rhombohedral WS2 by rev-vdW-DF2 -> average volume per atom 17.9 Å3/atom; vs observed: volume 17.74 Å³/atom (diffraction)